strained cells' stresses (r²SCAN) run on strontium calcium gold antimonide (SrCaAuSb) (P4/nmm), temperature: 300, bands: hse06, carriers: holes, doping: 19 finished: longitudinal modulus, as AMSET was given it = 80 GPa
DFT (r2SCAN) run on vanadium ruthenium silicide (V2RuSi) (Ama2), spin-orbit: if heavy finished: logarithmic mean energy of the phonons that couple = 27.2 meV, London penetration depth without defects in r2SCAN, with any correction for spin-orbit coupling = 52 nm, coherence length without defects in r2SCAN, with any correction for spin-orbit coupling = 970 nm, product of λ and the phonons' mean square energy in r2SCAN, with any correction for spin-orbit coupling = 343 meV²
DFT (r2SCAN) run on Ba-Pt compound BaPt5 (P6/mmm), (20-21) face finished: surface energy = 1.46 J/m2
DFT (r2SCAN) run on Ta2FeNi4 (C2/m) finished: bulk modulus = 218 GPa
DFT (r2SCAN) run on RuHoAsO (P4/nmm) finished: volume = 16.1 Å³/atom
DFT (r2SCAN) run on beryllium gallium oxide (BeGa2O4) (Pnma) finished: energy of formation = -2.30 eV/atom
DFT (r2SCAN) run on potassium telluride (K5Te) (Pmmn) finished: width of the clear window above the lowest plasmon = 1.65 eV, width of the hyperbolic range of photon energy = 0.00 eV, chroma C* = 27, lightness L* = 40, redness a* = 25, yellowness b* = 11
r²SCAN+U run on calcium copper platinum oxide (CaCuPt2O6) (Immm) finished: energy of formation = -1.31 eV/atom
DFT (r2SCAN) run on scandium aluminum oxide (Sc4AlO3) (P6_3/mmc), (10-11) face finished: surface energy = 1.42 J/m2
r²SCAN+rVV10 run on GeTe2 (Ibam) finished: calculated band gap = 0.00 eV; vs experimental value: GeTe2 (amorphous): optical gap 0.85 eV (film, as-deposited by vacuum evaporation, Tauc plot)
hybrid DFT (HSE06) run on Fr2Mg2S3O12 (P2_13) finished: calculated band gap = 7.52 eV
hybrid DFT (HSE06) run on PbTi3O7 (P21/m) finished: volume = 12.1 Å³/atom
DFT (r2SCAN) run on yttrium gallium silicide (YGaSi) (Cmcm) finished: energy of formation = -0.60 eV/atom
a learned potential, on a structure that the potential relaxed and DFT didn't run on RuTe2 (Pnma) finished: volume by a learned potential, on a structure that it relaxed and DFT didn't = 22.85 Å³ per atom, formation energy by a learned potential, on a structure that it relaxed and DFT didn't = -0.359 eV per atom, energy above rivals by a learned potential, on a structure that it relaxed and DFT didn't = 87 meV per atom; vs experimental value: RuTe2 (pyrite type, Pa-3): formation enthalpy -179 kJ/mol (298 K); RuTe2 (Pnnm): volume 22.66 Å³/atom (diffraction)
hybrid DFT (HSE06) run on WMgErLiN4 (Pc) (remark: 4f levels left out) finished: calculated band gap = 3.74 eV
DFT-PBEsol run on (0001)-oriented Ni3Sn-type InTi3 surface finished: work function = 4.33 eV
DFT (r2SCAN) run on Ir-Sn-Bi compound Ir3Sn2Bi (P-62m) finished: energy of formation = -0.09 eV/atom
r²SCAN+rVV10 run on (11-1)-oriented AlCa2GeO6 surface (P2_1/c) finished: surface energy = 1.25 J/m2
DFT (r2SCAN) run on (041)-oriented CaIrO3-type Al2O3 surface (remark: perhaps lowered by a distortion) finished: surface energy = 2.92 J/m2; vs experimental value: Al2O3 (phase not stated): mean surface energy 0.905 J/m² (face)
hybrid DFT (HSE06) run on WTeI (F-43m) finished: calculated least direct gap = 1.63 eV
r²SCAN+rVV10 run on GaGeSiP (Cc) finished: density = 4.08 g/cm³, cohesive energy = 4.06 eV/atom
DFT (r2SCAN) run on 2H-ScCuO2 (P6_3/mmc), temperature: 300 finished: lattice thermal conductivity in its best direction at 300 K by the Boltzmann equation in r2SCAN = 29.79 W/(m K), mean lattice thermal conductivity with one isotope of each element at 300 K by the Boltzmann equation in r2SCAN = 24.04 W/(m K), share of the heat-carrying phonons' scattering that is by four-phonon collisions at 300 K by the Boltzmann equation in r2SCAN = 15.0 %, free path beyond which half of the heat is carried at 300 K by the Boltzmann equation in r2SCAN = 110.6 nm, lattice thermal conductivity along a at 300 K by the Boltzmann equation in r2SCAN = 20.34 W/(m K), lattice thermal conductivity along b at 300 K by the Boltzmann equation in r2SCAN = 20.34 W/(m K)
r²SCAN+rVV10 run on HgAsO3 (P-31m) finished: shear modulus = 24 GPa, Young's modulus = 66 GPa
DFT (r2SCAN) run on RaPbF6 (R-3) finished: calculated band gap = 4.07 eV
isotropic Eliashberg theory in r²SCAN run on InTi2C MAX phase finished: superconducting temperature by isotropic Eliashberg theory in r2SCAN = 0.0 K; vs experimental value: superconducting temperature 3.1 K
DFT (r2SCAN) run on Hf2NbHgB4 (R-3m) finished: energy above competing phases = 76 meV/atom
AMSET (on r²SCAN's bands) run on Na2MgH4 (I4/mmm), wavelength: 248, thickness: 2000, diameter: 50, bias: 3, gap: HSE06, bands: semilocal finished: mobility of electrons in the photodiode = 37.6 cm²/(V s), mobility of holes in the photodiode = 16.7 cm²/(V s)
DFT (r2SCAN) run on La2BiV3O12 (C2/c) finished: net moment = 0.00 μB/atom
phonons alone in r²SCAN, at 300 K run on Zr5Sc2B12N (R-3m), spin-orbit: if heavy finished: phonon-limited resistivity at 300 K in r2SCAN, with any correction for spin-orbit coupling = 16.31 μΩ cm, mean free path of electrons at 300 K in r2SCAN, with any correction for spin-orbit coupling = 24.6 nm
r²SCAN+rVV10 run on HgCs2SiTe4 (C2/c) finished: net moment = 0.00 μB/atom
hybrid DFT (HSE06) run on barium lanthanum tantalum oxide (Ba2LaTaO6) (P2_1/c), temperature: 300 finished: lattice thermal conductivity along c at 300 K by the Boltzmann equation in HSE06 = 1.09 W/(m K)
hybrid DFT (HSE06) run on gamma-glycine (C2H5O2N) finished: calculated least direct gap = 6.93 eV; vs experimental value: optical gap 4.86 eV (UV-vis transmission)